Calculated properties

r²SCAN+D4 run on rock-salt KI finished: calculated Eg = 4.62 eV [experiment: band gap 6.2 eV (B1 (NaCl-type))]
HSE03 run on LiZnN [F-43m] finished: calculated Eg = 1.76 eV [experiment: band gap 1.91 eV (at an unstated temperature)]